Co$_{5}$IrNb$_{2}$ (Amm2, no. 38) by r²SCAN -> theoretical band gap 0.00 eV
AsNbTe$_{4}$, isolated sheet by PBEsol -> theoretical band gap 0.00 eV
orthorhombic SnSrO$_{3}$ (Pnma, no. 62) by r²SCAN -> theoretical band gap 2.30 eV; vs experiment: band gap 3.93 eV
Fe$_{2}$BiLaO$_{6}$ (R32, no. 155), no spin by PBEsol -> theoretical band gap 0.00 eV; vs experiment: Fe2BiLaO6 (orthorhombic perovskite, Pnma): band gap 2.17 eV (ceramic, UV-Vis-NIR diffuse reflectance)
orthorhombic TiBaO$_{3}$, -3% biaxial strain in the (001) plane, other dimensions held by PBE -> theoretical band gap 2.25 eV; vs experiment: unstrained TiBaO3 (tetragonal perovskite): band gap 3.2 eV (approximate value)
ZrHfSr$_{2}$O$_{6}$ (P4/mmm, no. 123) by PBE -> theoretical band gap 3.47 eV
GaCuAg (I4mm, no. 107) by MS2 -> theoretical band gap 0.00 eV
GaInN$_{2}$ (P3m1, no. 156) by PW91 -> theoretical band gap 0.36 eV; vs experiment: In0.5Ga0.5N (alloy, wurtzite, P63mc): band gap 1.75 eV (film, 295 K, optical absorption)